{"formula": "LaAlTa2S8", "sg": "Cm", "case": "(001) plane strained biaxially by -1%", "xc": "DFT (PBE)", "computed band gap [eV]": 0.94}
{"formula": "Ag2PbAsI", "sg": "P3m1", "case": "(0001) plane strained biaxially by +1.5%", "xc": "MACE-MPA-0 (machine-learned potential)", "lowest optical phonon at the zone centre (negative if imaginary) [cm⁻¹]": 18.40}
{"formula": "NaSn2As2", "sg": "R-3m", "case": "(0001) plane strained biaxially by +1.5%", "xc": "DFT (PBEsol)", "computed band gap [eV]": 0.00, "experiment": "unstrained NaSn2As2 (R-3m): band gap = 0 eV (a metal, no gap)"}
{"formula": "BiSbSe3", "sg": "Cc", "case": "+1% biaxial strain in the (100) plane", "xc": "DFT (PBE)", "computed smallest direct gap [eV]": 0.966}
{"formula": "Hg2Zn2S3Se", "sg": "P3m1", "xc": "DFT (r2SCAN)", "remark": "doubtful: the gap is so narrow that the bands may be inverted", "mean electron mass [electron masses]": 0.06}
{"formula": "MoS2", "case": "2D form, biaxial in-plane strain ε = +2.4%", "xc": "Stillinger-Weber (force field)", "energy relative to the unstrained cell [meV/atom]": 12.48, "mean in-plane stress, positive in tension [N/m]": 2.789}
{"formula": "ordered Ge0.5Sn0.5O2", "sg": "Cmmm", "xc": "SCAN", "computed band gap [eV]": 1.55}
{"formula": "Ga5AlN5P", "sg": "P3m1", "xc": "MACE-MPA-0 (machine-learned potential)", "volume [Å³ per atom]": 12.7}
{"formula": "ordered MnS0.5Te0.5", "sg": "P3m1", "xc": "DFT (PBEsol)", "remark": "not the ground state", "density of states within about 0.2 eV of the Fermi level [states/eV per atom]": 0.704, "mean Fermi velocity [10⁵ m/s]": 1.625, "spin polarisation near the Fermi level [%]": -58.37, "largest spin moment on one atom [μB]": 4.176}
{"formula": "ordered PbS0.5Se0.5", "sg": "R-3m", "xc": "DFT (PBEsol)", "computed smallest direct gap [eV]": 0.373, "experiment": "PbS0.5Se0.5 (alloy, Fm-3m): band gap = 0.33 eV (300 K)"}
{"formula": "Ag2PbGeS4", "sg": "C2/m", "xc": "DFT (r2SCAN)", "remark": "doubtful: it includes the strain energy of another functional's geometry", "energy of formation [eV per atom]": -0.23, "experiment": "Ag2PbGeS4 (phase not stated): formation enthalpy = -303.6 kJ/mol (298 K, saturated solid solution based on the compound, extrapolated from 240-290 C, EMF)"}
{"formula": "HfCoPtSi2", "sg": "Cmme", "xc": "DFT (PBEsol)", "net moment [μB per atom]": 0.02}
{"formula": "GeBi2S2Te2", "sg": "Imm2", "xc": "PET-MAD-S 1.6 (machine-learned potential)", "energy of formation [eV per atom]": -0.17}
{"formula": "Cr3CoS4Br4", "case": "sheet, +2.4% uniaxial strain along a shortest lattice vector, other dimensions held", "xc": "DFT (PBEsol)", "net moment [μB per atom]": 0.75}
{"formula": "ZnV2Se4", "sg": "Fd-3m", "xc": "DFT (PBE)", "net moment [μB per atom]": 0.57}
{"formula": "ordered Mg0.25Zn0.75O", "sg": "P-4m2", "case": "+1.5% [110] uniaxial strain", "xc": "PBE0+D3(BJ)", "computed smallest direct gap [eV]": 3.624, "experiment": "Mg0.25Zn0.75O (alloy, wurtzite, P63mc): band gap = 3.8 eV (film, 300 K, optical absorption)"}
{"formula": "In3Ga2AlP6", "sg": "P3m1", "xc": "PET-OMat-S+D3(BJ) (machine-learned potential)", "volume [Å³ per atom]": 22.8}
{"formula": "YAl3N4", "sg": "C2/m", "xc": "DFT (PBEsol)", "hole mass (harmonic mean over directions) [m_e]": 0.520}
{"formula": "Se", "sg": "Pmma", "case": "(001) plane strained biaxially by +1.5%", "xc": "PBE+D3(BJ)", "remark": "doubtful: it relaxed to a cell whose proportions differ from the given one's by over 8%", "lowest optical phonon at the zone centre (negative if imaginary) [cm⁻¹]": -25.04}
{"formula": "ScAlGa2O6", "sg": "R3", "xc": "AM05", "computed smallest direct gap [eV]": 3.823}
{"formula": "ZrSn3S8", "case": "sheet, -2.4% biaxial strain in its plane", "xc": "DFT (r2SCAN)", "hole mass (harmonic mean over directions) [m_e]": 0.366, "energy relative to the unstrained cell [meV/atom]": 14.43, "mean in-plane stress, positive in tension [N/m]": -2.529}
{"formula": "CdZn3SSe3", "sg": "R3m", "xc": "PBE0@PBE", "computed band gap [eV]": 2.82}
{"formula": "WCrO6", "case": "2D form, lattice parameters set to WMoO6 values", "xc": "DFT (PBEsol)", "remark": "doubtful", "lowest optical phonon at the zone centre (negative if imaginary) [cm⁻¹]": -285.9}
{"formula": "NbWAl6", "sg": "P4/mmm", "case": "P = 16 GPa", "xc": "optB86b-vdW", "volume [Å³ per atom]": 14.0}